Calculated properties

formula; symmetry; system; method; remark; result; measured
C15 Rh₂Sm; -; -; vdW-DF3-opt2; -; unit cell dimension a 7.544 Å; a = 7.537 Å (powder X-ray diffraction at room temperature)
monoclinic Mn₂Al₃Si₃O₁₄H₃; P2₁/m; -; r2SCAN0; -; calculated band gap 6.55 eV; -
orthorhombic In₄Se₃; Pnnm; -; DFT-HSE06; -; "unit cell dimension a 12.476 Å; unit cell dimension b 15.791 Å; unit-cell edge length c 4.102 Å"; a = 15.287, b = 12.306, c = 4.08 Å (powder X-ray diffraction, on the paper's own axes)
BiPS4; Ibca; -; r2SCANh; -; calculated band gap 2.46 eV; -
tetragonal ZrGeO₄; I4₁/a; -; r2SCAN+rVV10; -; "polycrystalline shear modulus G 99.7 GPa; effective isotropic Young modulus Y 262 GPa; isotropic Poisson ratio ν 0.313; C11 427 GPa; C12 183 GPa; C13 144 GPa"; -
stibiocolumbite (NbSbO₄); -; -; HSE06+D3; -; static relative permittivity 62.8; -
MnV2O4; Fd-3m; -; rVV10; -; volume 11.0 Å³ per atom; volume = 11.04 Å³/atom (diffraction)
monoclinic VAg₃O₄; C2/c; -; r2SCAN+D3; -; volume 14.1 Å³ per atom; volume = 14.58 Å³/atom (100 K, diffraction)
tetragonal PbTl₄Te₃; I4/mcm; r2SCAN+rVV10 optimized structure; CAM-B3LYP; -; calculated band gap 2.50 eV; band gap = 0.19 eV (tetragonal, single crystal, ellipsometry / UV-vis diffuse reflectance)
BaCrO4; Pnma; -; r2SCAN+rVV10; -; volume 15.1 Å³ per atom; volume = 15.38 Å³/atom (diffraction)
pyrite-type PtSb₂; -; -; r2SCANh; -; unit cell dimension a 6.476 Å; a = 6.44 Å (pyrite type)
tetragonal V₅Si₃; I4/mcm; -; r2SCAN+D4; -; volume 12.7 Å³ per atom; volume = 13.21 Å³/atom (diffraction)
monoclinic Pb₄B₂O₁₀S; P2₁/c; -; DFT-PBE; -; "unit cell dimension a 7.079 Å; unit cell dimension b 16.256 Å; unit-cell edge length c 9.772 Å; interaxial angle β 109.46 deg"; -
orthorhombic Ni₃La₄O₁₀; Cmce; -; BEEF-vdW; -; spin magnetic moment of Ni 0.82 Bohr magnetons; -
rock-salt TaC; Fm-3m; -; r2SCANh; -; unit cell dimension a 4.454 Å; a = 4.455 Å
hexagonal Ce₂O₃; -; -; r2SCANh; -; calculated band gap 2.07 eV; band gap = 2.4 eV
wurtzite ZnS; -; -; PBE+D3; -; electronic contribution to the dielectric constant 5.85; ZnS (zincblende, F-43m): electronic permittivity = 5
orthorhombic CdGdCsSe₃; Cmcm; -; AM05; -; "unit cell dimension a 4.285 Å; unit cell dimension b 16.155 Å; unit-cell edge length c 11.104 Å"; a = 4.278, b = 15.832, c = 11.155 Å (153 K, diffraction, on the paper's own axes)
tetragonal MnNa₂Ge₂Se₆; I4/mcm; -; r2SCAN+D4; -; ΔEf -0.76 eV atom⁻¹; -
AlTi₂C MAX phase; P6₃/mmc; -; vdW-DF-cx; -; "C33 282 GPa; C44 115 GPa; C66 125 GPa"; -
kagome-staircase V₂Ni₃O₈; -; -; PBE0; -; spin magnetic moment of Ni 1.70 Bohr magnetons; ordered moment = 2.28 μB (single crystal, for Ni, 0.1 K, single-crystal neutron diffraction)
monoclinic CdK₃B₅O₁₀; P2₁/c; -; MS2; -; ΔEf -2.27 eV atom⁻¹; -
B1 CaS; -; -; DFT (LDA); -; static relative permittivity 11.4; static permittivity = 9.3
cubic LiH; Fm-3m; -; PET-OMAD, harmonic, on a structure that the potential relaxed and DFT didn't; without LO-TO splitting; highest phonon wavenumber at q = 0 (without LO–TO splitting) 546 1/cm; highest zone-centre phonon = 592 cm⁻¹ (zone-centre TO phonon)